| formula | space group | system | theory | result | experiment |
|---|---|---|---|---|---|
| Ba2Te2Se3S | Fmm2 | - | hybrid DFT (HSE06) | calculated E_gap 0.00 eV | - |
| KLi2F3 | No. 71 | +0.8% biaxial strain in the (010) plane | GW (G0W0 from HSE06) | calculated direct gap Eg,dir 11.81 eV | - |
| Ga4Al3P3Sb4 | No. 160 | +2.25% shear strain between [0001] and [1-100] | DFT (PBEsol) | lowest ω_opt(Γ) (< 0 if imaginary) 29.64 1/cm | - |
| beta-wolfram | - | +1.5% biaxial strain in the (001) plane | hybrid DFT (HSE06) | average volume per atom 16.4 A^3/atom | unstrained W (Pm-3n): volume 16.42 Å³/atom (diffraction) |